SnPbSrBa5O2 (space group P4/mmm) / SevenNet-0+D3(BJ) (machine-learned potential) / volume per atom 32.0 Å3/atom
In2CS (space group R3m) / DFT (PBEsol) / volume per atom 20.5 Å3/atom
A-type Y2O3 / DFT (PBE) / volume per atom 13.8 Å3/atom; vs measured: Y2O3 (Ia-3): volume = 14.87 Å³/atom (diffraction)
rhombohedral GaF3 / revPBE+D3(BJ) / volume per atom 12.1 Å3/atom; vs measured: volume = 11.77 Å³/atom (293 K, diffraction)
half-Heusler NiTiSi / MACE-MPA-0 (machine-learned potential) / volume per atom 14.4 Å3/atom; vs measured: NiTiSi (Pnma): volume = 13.19 Å³/atom (diffraction)
Al2Pd (space group Fm-3m) / DFT (PBEsol) / volume per atom 17.0 Å3/atom
ordered Si0.5Sn0.5 (space group Amm2) / PET-OMAD-S (machine-learned potential) / volume per atom 26.7 Å3/atom
Ti3Se4 (space group P63/m) / PET-OMat-S (machine-learned potential) / volume per atom 21.8 Å3/atom
Si3Ge3N8 (space group C2) / DFT (r2SCAN) / volume per atom 10.4 Å3/atom
rock-salt AlN / PW91 / volume per atom 8.5 Å3/atom; vs measured: AlN (P63mc): volume = 10.43 Å³/atom (diffraction)
Sn3Cu2Ag2Ni8Sb (space group I4/mmm) / PET-OMat-S (machine-learned potential) / volume per atom 14.0 Å3/atom
HfGeSi4N8 (space group I-4) / DFT (PBE) / volume per atom 11.0 Å3/atom